Computed values

With r2SCAN, we obtain for CeTa3S6 (R32) (temperature: 300) a 4ph scattering rate Γ_4ph normalised by the total rate for heat-carrying modes at 300 K (BTE with r2SCAN force constants) of 6.1 % and a mean free path above which phonons carry half of the heat at 300 K (Boltzmann transport, r²SCAN) of 111.6 nm.

With r2SCAN+rVV10, we obtain for I2LaSe4Sr2Y2 (R-3m) a minimum plasma energy over polarizations of 0.14 eV, an intermediate-to-maximum principal plasma frequency ratio of 1, an integrated solar absorptance A_sol of an optically flat surface of 57 %, a visible light transmittance of a film 200 nm thick of 6 %, a plasmonic figure of merit −ε′/ε″ at 555 nm of 0.00 and a reflectance R at λ = 555 nm of 9 %.

With HSE06, we obtain for Ag3Ge3P6SiSn (Fmm2) a theoretical smallest direct gap of 0.72 eV.

Calculations on β-GaInO3 with a model fitted to full electron-phonon transport (PBEsol, on bands fitted to HSE06's) (remark: not converged) yield a peak directionally averaged thermoelectric power factor for electrons, predicted by a model fit to full matrix elements of 4.0 μW/(cm K²).

With r2SCAN, we obtain for MgNi8Zr3 (R3m) an intermediate-to-maximum principal plasma frequency ratio of 1, an integrated solar absorptance A_sol of an optically flat surface of 35 %, a visible light transmittance of a film 10 nm thick of 20 %, a plasmonic figure of merit −ε′/ε″ at 633 nm of 0.31, a reflectance R at λ = 633 nm of 64 % and an absolute reflectance anisotropy between polarizations at 633 nm of 1 points.

Calculations on chalcopyrite AgInS2(101) surface (I-42d) with r2SCAN+rVV10 yield a surface formation energy of 0.6 J/m^2.

Calculations on In4AlN5 (Cmc21) with r2SCAN+rVV10 with the gap of HSE06, with independent particles yield an extinction coefficient k of the film at 193 nm of 1.19 and an optical constant n of the film at a wavelength of 193 nm of 2.31.

Calculations on LuZrBi2 (R-3m) with r2SCAN yield a volume of 28 Å³ per atom.

With r2SCAN, we obtain for AsCuGa2S2 (I-4m2) a density of 4.74 g/cm³, a formation energy ΔE_cp relative to the most competing phases of 39 meV per atom and an E_coh of 3.65 eV atom⁻¹.

Calculations on CuLi (Pm-3m) with r2SCAN yield a spectral width of the hyperbolic region of 0.00 eV, a chroma C* of 10, a L* of 92, an a* (redness/greenness) of 1, a b* of 10 and a minimum plasma energy over polarizations of 7.94 eV.

With r2SCAN+rVV10, we obtain for GeNbRh(11-21) surface (P-62m) a surface formation energy of 2.1 J/m^2.

Calculations on P5Sc4Zr (P63/mmc) with PBEsol yield a G of 68 GPa and a modulus of elasticity of 170 GPa.

Calculations on Ca2Cs2Mo2O12RbV (C2/c) (temperature: 300) with HSE06 yield a maximum directional lattice thermal conductivity κ_lat at T = 300 K (BTE with HSE06 force constants) of 0.86 W m-1 K-1, a HSE06-BTE average κ_lat at 300 K with no isotope scattering of 0.70 W m-1 K-1, a four-phonon scattering rate normalized to the total rate for heat-carrying phonons at 300 K (BTE at the HSE06 level) of 30.5 %, a MFP below which phonons contribute 50% of κ_lat at 300 K (HSE06, BTE) of 2.5 nm, a lattice thermal conductivity along the a axis at 300 K from the Boltzmann transport equation with HSE06 of 0.75 W m-1 K-1 and a lattice thermal conductivity along the b axis at 300 K from the Boltzmann transport equation with HSE06 of 0.56 W m-1 K-1.

With r2SCAN, we obtain for half-Heusler CoSbZr (F-43m) a r2SCAN full-QHA average linear CTE at 300 K of 8.0 10⁻⁶/K and a fraction of the positive contribution to thermal expansion canceled by modes with negative Grüneisen parameters at 300 K (r2SCAN) of 0.00 %. Experiment gives it a linear thermal expansion coefficient of 8.8 10⁻⁶/K (polycrystal, 96% dense, 300 to 1073 K, push-rod dilatometer).

Calculations on BaIn2Se2 (R-3m) (carriers: both) with HSE06 with spin-orbit coupling where it matters, averaged at 300 K, over all directions yield a HSE06 mean hole effective mass m_h* of 0.36 m₀.

With HSE06, we obtain for Cd4O5Zn (R3m) a theoretical band gap of 1.1 eV. As measured, Cd0.8Zn0.2O (alloy, Fm-3m) has an optical gap of 2.52 eV (film, Optical gap).

Calculations on CuO5Pd4 (Cccm) (temperature: 300) with Boltzmann equation in PET-MAD, on a structure that the potential relaxed and DFT didn't yield a direction-averaged lattice thermal conductivity at 300 K from the phonon BTE with a machine-learning interatomic potential of 35.83 W m-1 K-1, a κ_ph at 300 K along the most thermally conductive direction, from the BTE using a machine learning potential (MLP) of 40.05 W m-1 K-1, a lowest principal lattice thermal conductivity (LTC) at 300 K from a phonon BTE calculation with a machine learning potential (MLP) of 28.89 W m-1 K-1, a κ_L,max/κ_L,min at 300 K (MLIP, BTE) of 1.39, a Tr(κ_L)/3 of the isotope-pure crystal at 300 K from the phonon Boltzmann equation with an ML interatomic potential of 38.16 W m-1 K-1 and an average phonon broadening relative to mode frequency at 300 K from the BTE with a machine-learning force field of 0.63 %.

Calculations on Hf5N4Zr (C2/m) with r2SCAN yield a density of 12.33 g/cm³, a formation energy ΔE_cp relative to the most competing phases of 76 meV per atom, an E_coh of 7.20 eV atom⁻¹ and a N(E_F) of 0.42 per eV per atom.

With r2SCAN, we obtain for MgAgSb (I-4c2) a formation energy per atom of -0.3 eV atom⁻¹.

Calculations on AgAlMg2Te4 (Pmn21) with HSE06+D3 yield a volume of 31 Å³ per atom.

Calculations on Au4BaCu9 (I4/mcm) with r2SCAN yield a total magnetic moment per atom of 0.0 μ_B/atom.

With r2SCAN, we obtain for V2MoN3 (P-6m2) a G of 251 GPa and a modulus of elasticity of 610 GPa.

With r2SCAN, we obtain for IrRe7 (P63/mmc) a G of 209 GPa and a modulus of elasticity of 533 GPa.

With r2SCAN, we obtain for As2Hg2PSb(101) surface (P21) a surface formation energy of 0.2 J/m^2.